Calculated properties

At the r²SCAN level, K7SrY2B15O30 (R32) shows a cell volume per atom of 14 Å^3/atom. In experiments on it, the volume is 13.83 Å³/atom (296 K, diffraction).

At the r²SCAN+rVV10 level, Sc2Se3 (R-3m) shows a cell volume per atom of 24 Å^3/atom.

At the r²SCAN+rVV10 level, ZnGa3Sb4 (I-42m) shows a cell volume per atom of 28 Å^3/atom.

At the r²SCAN level, Fr2NaCdF6 (Fm-3m) shows a cell volume per atom of 18 Å^3/atom.

At the r²SCAN level, Ca2PtIn3 (P63/mmc) shows a cell volume per atom of 23 Å^3/atom.

According to r²SCAN+U, Na2FeCl4 (Pbam) has a cell volume per atom of 22 Å^3/atom.

At the r²SCAN level, Ti2Ta4W (P-1) shows a cell volume per atom of 17 Å^3/atom.

At the r²SCAN level, Yb5Pt3 (P63/mcm) shows a cell volume per atom of 24 Å^3/atom.

At the r²SCAN level, Tl3(HSeO4)(SeO4) (Cm) shows a cell volume per atom of 17 Å^3/atom.

According to r²SCAN, YPd14Bi (P4/mmm) has a cell volume per atom of 16 Å^3/atom.

According to r²SCAN+rVV10, RbTl2SnBr5 (Cmcm) has a cell volume per atom of 35 Å^3/atom.

At the r²SCAN+rVV10 level, ZnGeF4 (P-1) shows a cell volume per atom of 13 Å^3/atom.